Simulation summary

* orthorhombic ThTlAuSe₃ [Cmcm, No. 63]: DFT-PBEsol mean atomic volume 27 A^3/atom
* rhombohedral Ir₃PtCu [R3m, No. 160], P = 2.5 GPa: CHGNet 0.3.0 (machine-learned potential) mean atomic volume 14 A^3/atom
* Zr2AgAuHg4 [Amm2]: hybrid DFT (HSE06) mean atomic volume 20 A^3/atom
* trigonal Fe₂Ga₂O₅ [P3̄m1, No. 164], non-spin-polarized: r2SCAN+rVV10 mean atomic volume 10 A^3/atom
* orthorhombic MgGa₂SnN₄ [Pmm2, No. 25]: r2SCAN+SOC mean atomic volume 12 A^3/atom
* C10H6Br2N4 [P-1]: HSE06+D3 mean atomic volume 13 A^3/atom
* C12H24P2Te2 [P-1]: r2SCAN+D3(BJ) (remark: doubtful: the cells may differ in a second way, such as a distortion that only some of them made, so their differences needn't come from the stated change) mean atomic volume 10 A^3/atom
* orthorhombic Nb₃Ru₆AlAg₂ [Immm, No. 71]: MACE-MPA-0 (machine-learned potential) mean atomic volume 15 A^3/atom
* monoclinic CrIBr₂ [C2, No. 5], ferromagnetic: rVV10 mean atomic volume 30 A^3/atom
* monoclinic HfZrTiS₃Se₃ [Cm, No. 8]: PET-OMAD-S+D3(BJ) (machine-learned potential) mean atomic volume 20 A^3/atom
* tetragonal Cd₄ZnS₅ [I4̄m2, No. 119], (001) in-plane biaxial strain of -1.6%: DFT (r2SCAN) mean atomic volume 24 A^3/atom
* monoclinic C₁₆H₆N₄O₄ [P2₁, No. 4], P = 6 GPa: HSE06+D3(BJ) (remark: doubtful: the cell isn't fully relaxed) mean atomic volume 9 A^3/atom [experimental value: C16H6N4O4 (P21) at ambient pressure: volume 10.83 Å³/atom (100 K, diffraction)]
* trigonal MgCd₂Zn₃S₆ [P3m1, No. 156], ordered P3m1 structure with 7% unlike-atom pairs: hybrid DFT (HSE06) mean atomic volume 22 A^3/atom
* K2NaLaF6 [I4/m], +0.75% biaxial strain in the (001) plane: SevenNet-l3i5 (machine-learned potential) mean atomic volume 19 A^3/atom
* rhombohedral Ta₂ZnC [R3̄m, No. 166]: HSEsol+SOC mean atomic volume 14 A^3/atom
* orthorhombic Bi₂WO₆ [Aea2, No. 41], (100) in-plane biaxial strain of -2%: MACE-MPA-0 (machine-learned potential) mean atomic volume 14 A^3/atom [experimental value: unstrained Bi2WO6 (Pca21): volume 13.55 Å³/atom (diffraction)]